{"formula": "Ti3S3Se2Te", "sg": "P3m1", "xc": "rVV10", "formation energy [eV/atom]": -1.05}
{"formula": "Cs2ZnGeCl6", "sg": "Fm-3m", "xc": "PBEsol", "hole mass (harmonic mean over directions) [m_e]": 0.625, "shear modulus (Hill average) [GPa]": 17.37, "Young's modulus (Hill average) [GPa]": 44.91, "Poisson's ratio (Hill average)": 0.293, "longitudinal speed of sound in a polycrystal [km/s]": 3.907, "transverse speed of sound in a polycrystal [km/s]": 2.115}
{"formula": "Al2CuZr2", "sg": "P4/mbm", "case": "same cell size and shape as Zr2AuAl2", "xc": "r2SCAN+rVV10", "density of states within about 0.2 eV of the Fermi level [states/eV per atom]": 0.432}
{"formula": "Lu2NO", "sg": "R-3m", "xc": "MS2", "volume [Å³/atom]": 12.9}
{"formula": "Sn2Y4N", "sg": "I4/mmm", "case": "same cell size and shape as Y4Ge2N", "xc": "PBEsol", "density of states within about 0.2 eV of the Fermi level [states/eV per atom]": 0.679}
{"formula": "CaSrBaAs2", "sg": "Cmc21", "xc": "PBEsol", "remark": "without LO-TO splitting", "highest zone-center phonon frequency [cm-1]": 241}
{"formula": "Al3GaNi4", "sg": "P4/mmm", "xc": "PET-OMat-S (machine-learned potential)", "volume [Å³/atom]": 12.1}
{"formula": "NbTaHfC3", "sg": "P3m1", "case": "biaxial ε∥ = +1.2%, (11-20) plane", "xc": "PBEsol", "electron-phonon coupling constant λ": 0.602, "electrons' mean free path at 300 K [nm]": 5.450}
{"formula": "cubic BAs", "sg": "F-43m", "case": "+3% uniaxial strain along [001]", "experiment": "unstrained BAs (zinc blende, F-43m): highest zone-centre phonon = 697.7 cm⁻¹ (single crystal, Raman spectroscopy)", "xc": "HSE06", "remark": "without LO-TO splitting", "highest zone-center phonon frequency [cm-1]": 704}
{"formula": "HfMgSiO5", "sg": "Cc", "xc": "MACE-MPA-0 (machine-learned potential)", "lowest optical phonon at the zone centre (negative if imaginary) [cm⁻¹]": 96.92}
{"formula": "VGaO4", "sg": "I41/a", "xc": "HSE06", "remark": "doubtful: it relaxed to a cell whose proportions differ from the given one's by over 8%", "volume [Å³/atom]": 13.3}
{"formula": "Nb4Pt", "sg": "Fmmm", "xc": "vdW-DF2", "volume [Å³/atom]": 18.8}